| crystal | symmetry | case | theory | remark | result | measured |
|---|---|---|---|---|---|---|
| Rh | Fm-3m | - | PBEsol | - | electronic DOS in a window of about ±0.2 eV centered on the Fermi energy 1.276 states/eV per atom; average electron speed at the Fermi level 6.227 10⁵ m/s; G_Hill 176.9 GPa; VRH Young's modulus 443.2 GPa; c11 476.1 GPa; c12 210.4 GPa | shear modulus 154.2 GPa (single crystal, Voigt average of elastic constants measured at room temperature), Young's modulus 378 GPa (fcc, 293 K, dynamic), C11 412.6 GPa (single crystal, 300 K), C12 193.5 GPa (single crystal, 300 K) |
| CsCl-type AuTi | - | - | PBEsol | - | electronic DOS in a window of about ±0.2 eV centered on the Fermi energy 1.373 states/eV per atom; average electron speed at the Fermi level 2.749 10⁵ m/s; spin polarization near EF 25.36 %; largest on-site spin moment 0.481 Bohr magnetons | AuTi (orthorhombic Pmma): ordered moment 0.15 μB (for Ti, neutron diffraction) |
| HfZrN2 | P4/mmm | - | optB86b-vdW | - | electronic DOS in a window of about ±0.2 eV centered on the Fermi energy 0.309 states/eV per atom; average electron speed at the Fermi level 10.09 10⁵ m/s | - |
| iridium platinum silicide IrPt3Si4 | Pm | - | LDA | - | electronic DOS in a window of about ±0.2 eV centered on the Fermi energy 0.246 states/eV per atom | - |
| platinum molybdenum selenide PtMoSe4 | P2/m | - | rev-vdW-DF2 | - | electronic DOS in a window of about ±0.2 eV centered on the Fermi energy 0.615 states/eV per atom | - |
| intermetallic Ni3Ag3Sn2 | Amm2 | (001) in-plane biaxial strain of -3% | AM05 | - | electronic DOS in a window of about ±0.2 eV centered on the Fermi energy 0.585 states/eV per atom | - |
| TaNI | - | sheet | PBEsol | - | electronic DOS in a window of about ±0.2 eV centered on the Fermi energy 0.482 states/eV per atom | - |
| Ti2CN | R-3m | +1.5% biaxial strain in the (0001) plane | AM05 | - | electronic DOS in a window of about ±0.2 eV centered on the Fermi energy 0.317 states/eV per atom; average electron speed at the Fermi level 6.076 10⁵ m/s | - |
| intermetallic TaTiRu2 | P4/mmm | (100) in-plane biaxial strain of -1.5% | LDA | - | electronic DOS in a window of about ±0.2 eV centered on the Fermi energy 0.750 states/eV per atom; E(ε) − E(0) 7.198 meV/atom; half-trace of the in-plane stress tensor (compression negative) -4.747 GPa | - |
| tantalum niobium carbide TaNbC2 | P4/mmm | ε_[110] = -0.75%, uniaxial | PBEsol | - | electronic DOS in a window of about ±0.2 eV centered on the Fermi energy 0.327 states/eV per atom; average electron speed at the Fermi level 8.772 10⁵ m/s; E(ε) − E(0) 1.094 meV/atom; applied uniaxial stress (σ > 0 for tension) -4.591 GPa | - |
| CoFe | P4/mmm | on the lattice of CoPt | AM05 | - | electronic DOS in a window of about ±0.2 eV centered on the Fermi energy 1.288 states/eV per atom; average electron speed at the Fermi level 2.918 10⁵ m/s; spin polarization near EF -75.30 %; largest on-site spin moment 2.741 Bohr magnetons | unstrained CoFe (Pm-3m): ordered moment 2.9 μB (for Fe) |
| C54 Si2Ti | Fddd | (010) in-plane biaxial strain of +3% | PBE | - | electronic DOS in a window of about ±0.2 eV centered on the Fermi energy 0.399 states/eV per atom; E(ε) − E(0) 31.60 meV/atom; half-trace of the in-plane stress tensor (compression negative) 11.02 GPa | - |
| intermetallic ScZrRu3Ni3 | P-4m2 | at 2.5 GPa | LDA | - | electronic DOS in a window of about ±0.2 eV centered on the Fermi energy 0.969 states/eV per atom | - |
| Cu | Fm-3m | - | PBE | - | electronic DOS in a window of about ±0.2 eV centered on the Fermi energy 0.293 states/eV per atom; average electron speed at the Fermi level 11.25 10⁵ m/s; G_Hill 49.37 GPa; VRH Young's modulus 133.2 GPa; c11 178.8 GPa; c12 131.0 GPa | shear modulus 45.5 GPa (polycrystal, 293 K), Young's modulus 130 GPa (fcc), C11 176.2 GPa (single crystal, extrapolated to 0 K), C12 122 GPa (cubic, 298 K) |
| intermetallic AuAg | P4/mmm | - | LDA | - | electronic DOS in a window of about ±0.2 eV centered on the Fermi energy 0.279 states/eV per atom; average electron speed at the Fermi level 12.26 10⁵ m/s | - |
| lanthanum ruthenium manganese oxide La2RuMnO6 | Fm-3m | - | PBE+U | - | electronic DOS in a window of about ±0.2 eV centered on the Fermi energy 0.422 states/eV per atom; spin polarization near EF -21.85 %; largest on-site spin moment 3.506 Bohr magnetons | - |
| fcc Co | - | - | LDA | doubtful | electronic DOS in a window of about ±0.2 eV centered on the Fermi energy 1.226 states/eV per atom; spin polarization near EF -59.21 %; c12 220.9 GPa; polycrystalline Poisson's ratio ν (Hill average) 0.296; polycrystalline longitudinal sound velocity 6.724 km s⁻¹ | C12 160 GPa (298 K), Poisson's ratio 0.337 (β (fcc), 298 K); Co (hcp, P63/mmc): longitudinal speed of sound 5730 m/s (293 K) |
| GeIr4Si | P-6m2 | - | r²SCAN | - | electronic DOS in a window of about ±0.2 eV centered on the Fermi energy 0.481 states/eV per atom | - |
| Ge2PtSi2Zr | C2 | - | PBE | - | electronic DOS in a window of about ±0.2 eV centered on the Fermi energy 0.505 states/eV per atom | - |
| intermetallic La2FeNiGa4 | Amm2 | - | WC | - | electronic DOS in a window of about ±0.2 eV centered on the Fermi energy 0.744 states/eV per atom; spin polarization near EF -8.34 %; largest on-site spin moment 1.902 Bohr magnetons | - |
| intermetallic Mn5FeSn2 | Amm2 | (010) in-plane biaxial strain of +1.2% | rev-vdW-DF2 | - | electronic DOS in a window of about ±0.2 eV centered on the Fermi energy 0.906 states/eV per atom; spin polarization near EF 8.79 %; largest on-site spin moment 1.773 Bohr magnetons | - |
| rock salt CNb | Fm-3m | at 3 GPa | WC | - | electronic DOS in a window of about ±0.2 eV centered on the Fermi energy 0.357 states/eV per atom; average electron speed at the Fermi level 8.251 10⁵ m/s | - |
| AgCuAl4 | P4/mmm | - | SCAN | - | electronic DOS in a window of about ±0.2 eV centered on the Fermi energy 0.308 states/eV per atom | - |
| intermetallic Fe2CoPt | Cmcm | - | LDA | - | electronic DOS in a window of about ±0.2 eV centered on the Fermi energy 0.851 states/eV per atom; spin polarization near EF -46.57 %; largest on-site spin moment 2.618 Bohr magnetons | - |